Simulation summary

With MACE-MPA-0 (machine-learned potential), we obtain for InAl₅P₂Bi₃As (space group P1) a mixing energy relative to InAl₅P₂Bi₄ and InAl₅P₂As₄ in the Cm structure of 17.98 meV atom⁻¹.

Calculations on a freestanding sheet of ZrTeS₄ (space group P2/m) (1-layer-thick film) with HSE06+D3 yield an ionisation energy of 6.34 eV.

With rev-vdW-DF2, we obtain for the (110) surface of Ba4GeBr4 (space group C2/m) (13.5 Å film) (remark: doubtful: it includes the strain energy of another functional's geometry) a surface energy per unit area of 0.48 J m-2.

With PET-MAD-S 1.6 (machine-learned potential), we obtain for Hf₃Zr₅N₈ (space group P3m1) an elastic modulus C44 of 146.3 GPa and a Poisson's ratio (Voigt–Reuss–Hill average) of 0.202.

Calculations on the Br_Te defect (2-fold site) in a sheet of GeTe (on 1 of 16 sublattice sites) with vdW-DF3-opt2 (remark: doubtful) yield a workfunction of 4.41 eV.

With r2SCAN, we obtain for the W_Pd defect in cubic PdSe₂ (on 1 of 8 sublattice sites) an a of 6.215 Å, a mean dopant-site bond length (CN = 6) of 2.509 Å and a volume change per atom of -1.050 %.

Calculations on K substituting for Sr in SrTa2O6 (space group Pnma) (1 in 4) with PBEsol yield a cell spin magnetic moment of 1 μ_B and a highest spin moment of any atom of 0.130 μ_B.

Calculations on CuMnTe2 (space group P-4m2) with LDA (remark: doubtful: it includes the strain energy of another functional's geometry) yield a formation energy of 0.19 eV atom⁻¹.

With r2SCAN, we obtain for the In_Pt defect in Ba₄PtO₆ (space group R3̄c) (on 1 of 4 sublattice sites) a highest spin moment of any atom of 0.123 μ_B.

Calculations on the Mo_Nb defect in NbPdCu₄ (space group F4̄3m) (on 1 of 4 sublattice sites) with PBEsol yield a density of states N(E) averaged over approximately E_F ± 0.4 eV of 0.594 states/eV per atom.

Calculations on a (101) slab of α-cristobalite GeO₂ (slab thickness = 8.2 Å) with HISS yield a calculated E_g of 6.29 eV. Experimentally, bulk GeO2 (rutile, P42/mnm) has a band gap of 4.6 eV.

With SevenNet-l3i5 (machine-learned potential), we obtain for the (010) surface of In2Ga2As3Sb (space group Cm) (6.3 Å film) a surface energy per unit area of 0.39 J m-2.

Calculations on the (100) surface of SrPd2Sb (space group Pnma) (11.6 Å film) with HISS+SOC yield a density of states N(E) averaged over approximately E_F ± 0.2 eV of 0.410 states/eV per atom.

Calculations on K2Li2ThS4 (space group C2/m) with PBEsol yield a Debye characteristic temperature from elastic data of 250.2 K.

With LDA, we obtain for a (101̄0) slab of Zr₃PtPd₂Zn₃ (space group P6̄2m) (slab thickness = 12.3 Å) a density of states N(E) averaged over approximately E_F ± 0.2 eV of 0.804 states/eV per atom.

With HLE17, we obtain for a sheet of CrSCl (space group Pmmn) (1 layer) a magnetic moment per atom of 1.00 Bohr magnetons per atom.

With HSE06, we obtain for the Pb_Zn defect in ZnTe (space group P6₄22) (on 1 of 12 sublattice sites) (remark: doubtful: it includes the strain energy of another functional's geometry) an energy of substitution of 0.96 eV.

With HSE06+D3(BJ), we obtain for Bi5SbS4Te5 (space group Cm) (remark: doubtful: it includes the strain energy of another functional's geometry) a formation energy of -0.27 eV atom⁻¹.

Calculations on a slab model of the (101̄0) surface of MgSc₃In₂ (approximately 9 Å thick, {211} in cubic notation, with gallium replacing the outermost indium) with HSE06 yield a density of states N(E) averaged over approximately E_F ± 0.2 eV of 0.682 states/eV per atom.

Calculations on the Y_Sc defect in K₃ScCl₆ (space group R3̄) (on 1 of 4 sublattice sites) with r2SCAN+rVV10 yield an energy of substitution of -0.66 eV.

With PBEsol, we obtain for a slab model of the (010) surface of HfZr₃Nb (thickness ≈ 14 Å, indices referred to the ordered cell, Sc substituted for the outermost Zr) a workfunction of 3.64 eV.

Calculations on the (010) surface of Al5As3Sb2 (space group Cm) (6.2 Å film) with PBEsol yield a surface energy per unit area of 0.74 J m-2.

With r2SCAN+D3(BJ), we obtain for the neutral V_Sb defect (site 7 of 7) in InGa₆Sb₇ (space group Cm) (42-atom supercell, referenced to the pure elements) (remark: doubtful) an E_form of 3.22 eV.

Calculations on Fr₄Pd₂SbAs (space group Amm2) with PBEsol yield a V/N of 39.1 Å3/atom.

With r2SCAN+D3(BJ), we obtain for the Cl_F defect (site 4 of 6) in BaBi₂F₁₂ (space group P1̄) (on 1 of 24 sublattice sites) an a of 5.067 Å, a b of 5.015 Å, a lattice parameter c of 9.466 Å, an average distance from the impurity site to its closest neighbour of 2.359 Å and a volume change per atom of 6.898 %.

Calculations on the B_C defect (site 2 of 2) in Ti₄AgC₃ (space group P6₃/mmc) (5.56% B substitution) with MS-B86bl yield a density of states N(E) averaged over approximately E_F ± 0.4 eV of 0.442 states/eV per atom.

With r2SCAN, we obtain for a (001) slab of TiBi₄ (space group C2/c) (slab thickness = 4.5 Å) a surface energy per unit area of 0.44 J m-2.

Calculations on the Se_Ga defect in hexagonal YGaO₃ (space group P6₃cm) (on 1 of 6 sublattice sites) with HSE06 yield a calculated max. energy gap near E_F of 1.642 eV, a calculated electronic gap between occupied and empty levels of 1.642 eV and a cell spin magnetic moment of 1 μ_B.

Calculations on a (010) slab of MgZn₃S₄ (space group Cm) (slab thickness = 3.8 Å) with HISS yield a calculated minimum vertical band gap of 4.779 eV. As measured, Zn0.75Mg0.25S (alloy, P63mc) has a band gap of 3.95 eV (film, 300 K, optical transmission).

With PBE0, we obtain for the neutral Znᵢ defect in fluorite CeO₂ (periodic cell with 24 atoms) (remark: doubtful: the moment doesn't fit the electron count, so bands are partly filled on this k-mesh) a calculated max. energy gap near E_F of 2.678 eV, a calculated electronic gap between occupied and empty levels of 0.000 eV, a cell spin magnetic moment of 1.75 μ_B and a highest spin moment of any atom of 0.272 μ_B. When undoped CeO2 (Fm-3m) is measured, the band gap is 3.19 eV.

With PBEsol, we obtain for a (100) slab of La₃Pd (space group Pnma) (slab thickness = 7.2 Å) a surface energy per unit area of 0.96 J m-2.

With optB88-vdW, we obtain for a (010) slab of Sc₂Zr₂O₇ (space group C2/m) (slab thickness = 4.4 Å) a surface energy per unit area of 1.29 J m-2.